First-principles data

DFT (PBEsol) gives GeSiO4 (Cmmm) (+3% biaxial strain in the (001) plane) a theoretical Eg (direct) of 2.705 eV.
PBE+D3(BJ) predicts that HfPtSe4 (P2/m) (+2% biaxial strain in the (100) plane) has an E(ε) − E(0) of 6.229 meV atom⁻¹ and a mean in-plane normal stress in the tension-positive convention of 2.181 GPa.
PBEsol+D3(BJ) predicts that InGa2Bi3 (I-4m2) (biaxial ε∥ = +3%, (001) plane) has a theoretical bandgap of 0.0 eV.
SCAN predicts that a 2D sheet of MnBi2Te4 has a maximum site-projected spin moment of 4.326 Bohr magnetons.
r2SCAN meta-GGA predicts that pyrochlore lanthanum dititanate (Fd-3m) (+3% (110) biaxial strain, out-of-plane dimension fixed) has a mean in-plane normal stress in the tension-positive convention of 11.38 GPa.
MACE-MPA-0 (machine-learned potential) predicts that Pt2TiCu9 (P4/mmm) has a cell volume per atom of 13 Å^3/atom.
PBE+D3 predicts that indium monotelluride (InTe) (C2/m) (remark: doubtful: the gap is so narrow that the bands may be crossed or inverted) has a theoretical bandgap of 0.1 eV. When InTe (I4/mcm) is measured, the band gap is 0.22 eV (polycrystal, optical absorption).
r2SCAN meta-GGA predicts that Tl2Co2O3 (P4_32_12) has a magnetic moment of 0.0 μB per atom.
DFT (PBE) gives Sb2O5 (Cmmm) (remark: doubtful: it includes the strain energy of another functional's geometry) a ΔHf of -1.1 eV atom⁻¹. In experiments on Sb2O5 (cubic), the formation enthalpy is -234.4 kcal/mol, or -1.452 eV/atom (298 K).
MACE-MPA-0 (machine-learned potential) predicts that zirconium cobalt hydride (ZrCoH3) (Cmcm) has a cell volume per atom of 8 Å^3/atom.
LAK predicts that Nb3MoSe8 (Pmm2) (remark: doubtful) has a N(E) within ~0.4 eV of EF of 0.580 states/eV per atom.
PET-OMat-S (machine-learned potential) predicts that HfCrCSi (R3m) (at 6 GPa) has a cell volume per atom of 13 Å^3/atom.
PET-OMat-S (machine-learned potential) gives WGeSi (Cm) (+2% (001) biaxial strain, out-of-plane dimension fixed) an E(ε) − E(0) of 15.30 meV atom⁻¹ and a mean in-plane normal stress in the tension-positive convention of 8.011 GPa.
Stillinger-Weber (force field) gives Zn4S3Se (P3m1) a second-order elastic constant C44 of 26.62 GPa, a Poisson's ratio (Voigt–Reuss–Hill average) of 0.348, a longitudinal sound speed in the polycrystalline material of 5.262 km s⁻¹, a transverse sound velocity vt of the polycrystalline aggregate of 2.543 km s⁻¹ and a Debye temperature from elastic wave velocities of 310.5 K.
AM05 gives GeSn2N4 (P2_1/m) (ε = +2% along [001], all other strain components zero) an E(ε) − E(0) of 3.494 meV atom⁻¹ and a longitudinal stress in uniaxial tension (+) or compression (−) of 3.595 GPa.
PW91 gives Rb2WCl6 (Fm-3m) a cell volume per atom of 30 Å^3/atom. When Rb2WCl6 (Fm-3m) is measured, the volume is 27.42 Å³/atom (293 K, diffraction).
PET-OMat-S (machine-learned potential) gives Ca2AgAuP2 (P-6m2) a bulk modulus of 68 GPa.
optB88-vdW predicts that LiAlS2 (R-3m) has a theoretical Eg (direct) of 3.087 eV.
DFT-LDA predicts that cadmium selenide (CdSe) (P-6m2) has a N(E) within ~0.4 eV of EF of 0.342 states/eV per atom and an energy relative to wurtzite of 270.1 meV atom⁻¹.
DFT (PBE) predicts that half-Heusler yttrium platinum antimonide (biaxial ε∥ = +2%, (001) plane) has a lowest zone-center optical phonon frequency (negative if imaginary) of 111.4 1/cm.
DFT (PBEsol) predicts that Fe3Co2Cu7 (P-4m2) (at 16 GPa) has a unit-cell edge length a of 3.507 Å, a length of lattice vector c of 10.26 Å, a volumetric mass density of 9.609 g/cm³, an average nearest-neighbor distance ⟨dNN⟩ of 2.425 Å, a minimum distance from Co to its nearest neighbors of 2.401 Å and a d_max from Co to its first coordination shell of 2.480 Å.
r2SCAN meta-GGA gives bcc iron a second-order elastic constant C12 of 140.1 GPa, a second-order elastic constant C44 of 97.17 GPa and a maximum site-projected spin moment of 2.777 Bohr magnetons. Measurements on it find a C12 of 141 GPa (α, single crystal), a C44 of 116 GPa (bcc, 250 K) and an ordered moment of 2.22 μB (bcc, for Fe, polarised neutron diffraction).
MACE-MPA-0 (machine-learned potential) predicts that MnVPAs (P3m1) has a ΔHf of -0.5 eV atom⁻¹.
DFT-LDA predicts that CsTlIBr (P4/mmm) (remark: without LO-TO splitting) has an ω_max(Γ) of 112 1/cm.